Calculated properties

HSEsol run on wurtzite InN finished: calculated direct gap E_g,dir = 0.679 eV; vs experimental value: band gap = 0.68 eV (300 K, direct)
HSE06@PBE run on Pb2BiTaO6 in R-3, +2% uniaxial deformation along [11-20], cell otherwise fixed finished: calculated direct gap E_g,dir = 3.000 eV
PBEsol run on CdZnF4, sheet finished: calculated direct gap E_g,dir = 3.927 eV
GW (G0W0 from PBE) run on ordered Hg0.25Mg0.75S0.75Se0.25 in P3m1 finished: calculated direct gap E_g,dir = 2.152 eV
GW (G0W0 from PBE) run on ordered Si0.5Ge0.5 in R3m, +1% isotropic strain within the (0001) plane finished: calculated direct gap E_g,dir = 0.842 eV
PBE run on La2YLuO6 in P3m1, +0.5% uniaxial strain parallel to [11-20] finished: calculated direct gap E_g,dir = 3.583 eV
HSE06 run on ordered PbHf0.5Ti0.5O3 in Imm2 finished: calculated direct gap E_g,dir = 4.245 eV
HSE06@PBE run on CuPt-ordered GaP0.5As0.5, +1.5% isotropic strain within the (11-20) plane finished: calculated direct gap E_g,dir = 1.526 eV; vs experimental value: GaP0.5As0.5 (alloy, F-43m): smallest direct gap = 2.04 eV (polycrystal, 1e+17 carriers per cm³, 300 K, electroreflectance)
PBE run on ordered Cd0.25Hg0.25Mg0.5Se in Pmm2, under +1.5% shear between [010] and [100] finished: calculated direct gap E_g,dir = 0.920 eV
HSE06@PBE run on ordered Ga0.5Al0.5N in P3m1, -1% isotropic strain within the (0001) plane finished: calculated direct gap E_g,dir = 3.936 eV
HSE06@PBE run on GaAl2N3 in Cm finished: calculated direct gap E_g,dir = 4.469 eV; vs experimental value: GaAl2N3 (alloy, P63mc): band gap = 4.87 eV (film, optical transmittance and reflectance)
r²SCAN+rVV10 run on ordered CuIn0.5Al0.5O2 in C2/m, +1% isotropic strain within the (010) plane finished: calculated direct gap E_g,dir = 1.389 eV
HSE06@PBE run on Mg2PbBr6, sheet finished: calculated direct gap E_g,dir = 4.590 eV
PBEsol run on SnGeSiSe6 in P2, +1.6% isotropic strain within the (100) plane finished: calculated direct gap E_g,dir = 0.238 eV
PBEsol run on P2S5 in Fdd2 finished: calculated direct gap E_g,dir = 1.553 eV
LDA run on ScZnInO4 in R3m finished: calculated direct gap E_g,dir = 1.853 eV
PBE run on Rb2SeBr6 in Fm-3m finished: calculated direct gap E_g,dir = 2.016 eV
HSE06 run on YAl3O6 in R3, using the ScAl3O6 cell parameters finished: calculated direct gap E_g,dir = 7.323 eV
PBE+D2 run on ordered Sn0.5Si0.5SF in Pmn21 finished: calculated direct gap E_g,dir = 1.805 eV
r2SCAN run on YInGa2O6 in P-3m1, using the ScInGa2O6 cell parameters finished: calculated direct gap E_g,dir = 3.239 eV
GW (G0W0 from PBE) run on CaSe in Fm-3m, using the CaS cell parameters finished: calculated direct gap E_g,dir = 4.522 eV; vs experimental value: unstrained CaSe (Fm-3m): smallest direct gap = 4.9 eV
AM05 run on ZrGeO4 in Cmmm finished: calculated direct gap E_g,dir = 1.116 eV
rev-vdW-DF2 run on Cu2WS4, nanosheet, +1% in-plane biaxial strain finished: calculated direct gap E_g,dir = 1.963 eV
HSE06@PBE run on orthorhombic tridymite (SiO2) in C2221, +1% uniaxial strain parallel to [001] finished: calculated direct gap E_g,dir = 7.341 eV; vs experimental value: unstrained SiO2 (P42/mnm): optical gap = 8.75 eV (single crystal, 290 K, optical absorption threshold)
PBEsol run on Ge4NH4I, nanosheet finished: calculated direct gap E_g,dir = 1.254 eV
PBEsol0 run on SnSi2C3 in P3m1 finished: calculated direct gap E_g,dir = 3.415 eV
GW (G0W0 from PBEsol) run on ordered MoS1.5Se0.5 in P3m1 finished: calculated direct gap E_g,dir = 1.752 eV
PBE0 run on MgZn2Te3 in P3m1 finished: calculated direct gap E_g,dir = 2.794 eV
HSE06@PBE run on GeSi2N4 in P21/m, +0.8% isotropic strain within the (001) plane finished: calculated direct gap E_g,dir = 4.960 eV
HSE06@PBE run on ordered ZnS0.5Se0.5 in P3m1, -4.5% isotropic strain within the (0001) plane finished: calculated direct gap E_g,dir = 2.383 eV
PBE0@PBE run on Rb4HgP2 in R-3m, using the K4HgP2 cell parameters finished: calculated direct gap E_g,dir = 2.604 eV
HSE06@PBE run on Sr6N2BiAs in Fm-3m, using the Sr6N2BiSb cell parameters finished: calculated direct gap E_g,dir = 1.200 eV